Calculated properties

We ran PBE+D3(BJ) on vulcanite (copper monotelluride) and found that its lattice parameter along the a axis is 3.132 Å, its lattice parameter b is 3.983 Å, its lattice constant c is 6.842 Å, its calculated density is 7.438 g/cm3, its mean nearest-neighbour distance is 2.589 Å and its mean interlayer d-spacing is 6.842 Å. As measured, CuTe (Pmmn) has a = 3.149, b = 4.086, c = 6.946 Å (on the paper's own axes) and a density of 7.09 g/cm³ (orthorhombic, 298 K).
When TiPdSi2 (space group Pmn21) is calculated with PET-MAD-S 1.6 (machine-learned potential), the Voigt–Reuss–Hill shear modulus is 49.10 GPa and the E$_{VRH}$ is 131.8 GPa.
We ran r2SCAN on the Ca$_{\mathrm{Y}}$ defect in M-yttrium tantalate (space group C2/c) (1 in 4) and found that its total spin magnetic moment of the cell is 0.934 μB and its max. atomic spin moment m$_s$ is 0.116 μB.
When GeSSe (space group P3m1) is calculated with r2SCAN, the DOS near E$_F$ (about ±0.4 eV) is 0.176 states/eV per atom.